We ran r²SCAN on cubic Sr3V4O12 in #229 and found that its volume is 11 Å³/atom.
We ran r²SCAN on orthorhombic Ba3Ca2(BO3)3Cl in #20 and found that its magnetic moment is 0.0 μB/atom.
We ran r²SCAN on trigonal Ti2Fe3Sb in #164 and found that its calculated band gap is 0.0 eV.
When the (110) surface of B2 MgAu in Pm-3m is calculated with r²SCAN, the work function is 4.1 eV.
When rhombohedral ZrTiVMn3 in #160 is calculated with r²SCAN, the volume is 16 Å³/atom.
We ran r2SCAN+rVV10 on monoclinic Co3Sn3As4 in #14 and found that its density is 7.65 g/cm³, its energy above competing phases is 99 meV/atom, its cohesive energy is 3.85 eV/atom and its states at Fermi level is 0.27 per eV per atom.
When monoclinic GeIrF8 in #15 is calculated with r²SCAN (remark: the magnetic order is undecided), the magnetic moment is 0.1 μB/atom.
We ran r²SCAN on the (211) surface plane of cubic FeGe2 in #225 and found that its surface energy is 0.8 J/m2.
When tetragonal Co3Rh4Sb in #123 is calculated with r²SCAN, the magnetic moment is 0.4 μB/atom.
When KLaV2O6 in C2 is calculated with r2SCAN+U, the largest atomic moment is 0.74 μB, the magnetisation is 0.00 T and the lead of parallel spins over the best other order is -16 meV per magnetic atom.
We ran r2SCAN+rVV10 on α-P3N5 in #15 (no spin) and found that its volume is 12 Å³/atom. Measurements on P3N5 (Imm2) find a volume of 9.25 Å³/atom (diffraction).
We ran r2SCAN+DMFT at 600 K with a fixed double counting on tetragonal Sc2Co2In in #127 (double counting: fixed, bands: r2scan, kelvin: 600) and found that its magnetic ions' share of the states at the poorer edge of the gap by DMFT, taken as 0 if there is no gap or a wide band sets it is 0.00 %.
When orthorhombic Ba2Fe2O5 in #40 is calculated with r²SCAN, the formation energy is -2.3 eV/atom.
We ran r2SCAN+rVV10 on tetragonal CrOsO4 in #109 and found that its bulk modulus is 257 GPa.
We ran r2SCAN+rVV10 on trigonal SnOS in #147 and found that its density is 5.01 g/cm³, its energy above competing phases is 124 meV/atom and its cohesive energy is 4.24 eV/atom. Measurements on SnOS (phase not stated) find a density of 5.31 g/cm³ (experimental, not X-ray).
We ran r²SCAN on rhombohedral Al2ZrN3 in #160 and found that its formation energy is -1.6 eV/atom.
When orthorhombic Re2RuZn2P3 in #26 is calculated with r2SCAN+rVV10, the volume is 14 Å³/atom.
When wurtzite AlAs is calculated with r2SCAN+rVV10, the density is 3.72 g/cm³ and the cohesive energy is 4.00 eV/atom. In the lab, AlAs (F-43m) shows a density of 3.7 g/cm³ and a cohesive energy of 178.9 kcal/mol, or 3.879 eV per atom.
We ran r²SCAN on monoclinic Ir2O3 in #14 and found that its density is 12.97 g/cm³, its energy above competing phases is 75 meV/atom, its cohesive energy is 5.33 eV/atom and its states at Fermi level is 0.54 per eV per atom.
When monoclinic CrTiO4 in #9 (transition: Curie) is calculated with HSE06 fit to orders, Monte Carlo, the Curie temperature by the fit to orders in HSE06 is 99 K.
When NiV2O6 in P-1 is calculated with r2SCAN+U, the gain of a spin spiral over the lowest collinear order is 0.0 meV per magnetic atom, the angle from collinear of the spiral's nearest spins that turn is 0.00 ° and the twist of the spin spiral is 0 ° per nm.
When cubic LiMn2In in #216 is calculated with r²SCAN, the bulk modulus is 60 GPa.
When triclinic GaNbWS5 in #1 (no spin) is calculated with r2SCAN+rVV10, the volume is 19 Å³/atom.
We ran r2SCAN+U on tetragonal KSr2Ni2O6 in #139 (remark: the magnetic order is undecided) and found that its largest atomic moment is 1.07 μB, its magnetisation is 0.08 T, its size of the spin polarisation at Fermi level is 100 % and its lead of parallel spins over the best other order is 0.0 meV per magnetic atom.